Comparing methods with experiment: lattice constant c

Cs2MgH4 (I4/mmm)
- calculated, HSE06: 14.96 Å
- calculated, PBEsol: 14.59 Å
- calculated, r2SCAN: 14.85 Å
- experiment: 14.76 Å (X-ray and neutron powder diffraction at ambient conditions)

K3Zn2F7 (I4/mmm)
- calculated, r2SCAN: 21.09 Å
- experiment: 21.22 Å (Sr3Ti2O7 type)
- experiment: 21.171 Å (diffraction)

La3Pt4 (R-3)
- calculated, r2SCAN: 5.825 Å
- experiment: 5.83 Å (rhombohedral Pu3Pd4-type, hexagonal setting, powder XRD)

GdPdTl (P-62m)
- calculated, PBEsol: 3.844 Å
- experiment: 3.807 Å (diffraction)
- experiment: 3.809 Å (Fe2P type)

La3CuSnSe7 (P63)
- calculated, HSE06: 6.326 Å
- calculated, r2SCAN: 6.371 Å
- experiment: 6.277 Å (hexagonal)

HfPo (P63/mmc)
- calculated, r2SCAN: 8.301 Å
- experiment: 6.717 Å (NiAs type, 298 K)

Cs2CeCl6 (P-3m1)
- calculated, HSE06: 6.183 Å
- experiment: 6.039 Å (K2GeF6 type)

Ga2Te5 (I4/m)
- calculated, PBEsol: 6.811 Å
- calculated, PBE: 6.971 Å
- calculated, HSE06: 6.918 Å
- calculated, r2SCAN: 6.918 Å
- experiment: 6.848 Å (X-ray diffraction)

CeIrGe3 (I4mm)
- calculated, PBEsol: 9.962 Å
- experiment: 10.032 Å (BaNiSn3 type)

SiO2 (P6322)
- calculated, r2SCAN: 8.565 Å
- calculated, PBEsol: 8.602 Å
- calculated, HSE06: 8.553 Å
- calculated, PBE: 8.629 Å
- experiment: 8.26 Å (LHP tridymite, high-temperature phase, listed with 400 C)
- experiment: 8.25 Å (tridymite, hexagonal P6322, high-temperature form, exists 350-465 C)

Ti2Cu3 (P4/nmm)
- calculated, PBEsol: 13.79 Å
- calculated, r2SCAN: 13.93 Å
- experiment: 14.024 Å (Ti2Cu3 type)

Li14P2N6O3 (P-3)
- calculated, r2SCAN: 7.948 Å
- experiment: 8.085 Å (powder X-ray diffraction)